According to DFT-PBEsol, Cs2AgSbCl6 double perovskite (Fm-3m) (-1.5% biaxial strain in the (001) plane) has an elastic strain energy of 2.621 meV/atom and an average in-plane stress (tensile positive) of -0.926 GPa.

According to DFT (r2SCAN), LaRhGe3 (I4mm) has an atomic volume of 19.8 Å³/atom.

According to DFT-PBEsol, A15 V3Ga (Pm-3n) has an a-axis length of 4.722 angstrom, a density ρ of 7.019 g/cc, an avg. NN distance rNN of 2.431 angstrom, a shortest V–neighbor distance in the first coordination shell of 2.361 angstrom and a longest V bond length in the first coordination shell of 2.892 angstrom. In experiments on it, a = 4.83 Å (Cr3Si type) and the density is 6.64 g/cm³ (x-ray lattice parameters).

At the DFT (r2SCAN) level, As1 F6 K1 Rb2 (Fm-3m) (on the lattice of Rb2KInF6) (remark: doubtful) shows a conduction-band effective mass of 1.30 m0.

According to DFT (r2SCAN), Al1 N2 Nb1 (P-3m1) (+2.4% biaxial strain in the (0001) plane) has a calculated band gap of 0.00 eV.

At the PET-MAD-S 1.6 (machine-learned potential) level, K1 La1 O6 Ti2 (Amm2) (+2% biaxial strain in the (001) plane) shows an atomic volume of 12.2 Å³/atom.

At the SevenNet-l3i5 (machine-learned potential) level, Br3 Cs1 V1 (P63/mmc) (+1.5% biaxial strain in the (10-10) plane) (remark: not the ground state) shows a lowest zone-centre optic mode frequency (negative when imaginary) of 19.52 cm-1.

At the DFT (r2SCAN) level, Ca1 Co1 Ni1 P2 (I-4m2) shows a net magnetization of 0.31 μ_B/atom.

According to DFT-PBEsol, a two-dimensional crystal of Cl2 Hf1 Mo1 N2 has a DOS within ~0.2 eV of EF of 0.341 states/eV per atom.

According to MS2, a two-dimensional crystal of Bi2 In1 Sb1 Te6 has a conduction-band effective mass of 0.32 m0.

According to MACE-MPA-0 (machine-learned potential), Al3 N1 P1 Sb1 (P3m1) (+1.5% uniaxial strain along [11-20]) has an atomic volume of 19.3 Å³/atom.

According to PBE+D3(BJ), Nb1 S2 Se2 Sn1 (P3m1) has a heat of formation of -0.57 eV/atom.

At the DFT-PBEsol level, ordered Hf0.4Zr0.6N (I4/mmm) shows a heat of formation of -1.91 eV/atom.

According to PBE0@PBE, β-Ge3N4 (+1% biaxial strain in the (0001) plane) has a calculated band gap of 3.63 eV.

At the DFT-PBEsol level, ordered Hf0.5Ti0.5N (P4/mmm) (-1.6% uniaxial strain along [110]) shows an average transverse strain of 0.242 %.

At the DFT-PBEsol level, MgInGaSnN4 (Pm) shows a heat of formation of -0.32 eV/atom.

According to DFT-PBEsol, a two-dimensional crystal of Ga1 In5 Se6 (+3% biaxial strain in its plane) has an avg. NN distance rNN of 2.617 angstrom, a height difference Δz between the highest and lowest atoms of 5.285 angstrom, a shortest Ga–neighbor distance in the first coordination shell of 2.496 angstrom and a longest Ga bond length in the first coordination shell of 2.620 angstrom.

According to DFT-PBEsol, GePb2O6 (C222) (remark: doubtful: it includes the strain energy of another functional's geometry) has a heat of formation of -0.81 eV/atom.

At the DFT (r2SCAN) level, MnS (Fm-3m) (remark: not the ground state) shows a DOS within ~0.2 eV of EF of 0.346 states/eV per atom, an average electron speed at the Fermi level of 6.070 10⁵ m/s, a spin polarization around the Fermi energy of 22.20 % and a maximum spin magnetic moment on a single atom of 4.277 μ_B. In the lab, it shows an ordered moment of 4.54 μB (for Mn, at 4.2 K, by neutron diffraction).

At the rev-vdW-DF2 level, MgPbZnS3 (Imm2) shows a mh* (harmonic average over directions) of 0.333 m0.

At the DFT-PBE level, rutile-type ZrO2 (on the lattice of SnO2) (remark: without LO-TO splitting) shows a maximum zone-center phonon frequency (no LO-TO splitting) of 790 cm-1. Experimentally, unstrained ZrO2 (monoclinic, P21/c) has a highest zone-centre phonon of 753 cm⁻¹ (powder, Raman spectroscopy).

At the DFT-PBE level, a sheet of HfSeO (+1% biaxial strain in its plane) (remark: without LO-TO splitting) shows a maximum zone-center phonon frequency (no LO-TO splitting) of 438 cm-1.

At the PBE+D3(BJ) level, Mo2SSeTe2 (P3m1) (-1.5% biaxial strain in the (0001) plane) shows a calculated smallest valence-to-conduction band gap at the same k-point of 0.580 eV.

At the DFT-PBE level, bronze-phase TiO2 shows a lowest zone-centre optic mode frequency (negative when imaginary) of 117.9 cm-1, a mean electronic dielectric constant ε∞ of 6.101 and a polarization-averaged long-wavelength refractive index of 2.470. Experiment gives TiO2 (anatase, I41/amd) a refractive index of 2.55 (powder). Experiment gives TiO2 (rutile, P42/mnm) an electronic permittivity of 7.37 (weighted mean over directions).